Computed values

SnGeSi2O8 in P-4, neutral Sn vacancy, 48-atom cell
functional: DD-r2SCANH
calculated maximum gap around the Fermi energy: 6.930 eV
calculated HOMO-LUMO gap: 6.930 eV

rhombohedral perovskite LaAlO3, Re_Al, on 1 of 8 sublattice sites
functional: DFT-HSE06
calculated maximum gap around the Fermi energy: 2.279 eV
calculated HOMO-LUMO gap: 2.034 eV
total spin moment ms of the cell: 2 Bohr magnetons
largest local spin magnetic moment μ_spin: 1.709 Bohr magnetons
observed: undoped LaAlO3 (perovskite, R-3c): band gap 5.6 eV

monoclinic AuI in C2/m, Va_I^0, 32-atom supercell
functional: HSE06+D3(BJ)
calculated maximum gap around the Fermi energy: 1.602 eV
calculated HOMO-LUMO gap: 0.000 eV

hexagonal GaTe in P63/mmc
functional: r2SCAN+rVV10
calculated maximum gap around the Fermi energy: 0.516 eV
calculated HOMO-LUMO gap: 0.516 eV
observed: GaTe (P63/mmc): smallest direct gap 1.45 eV (film, optical transmission)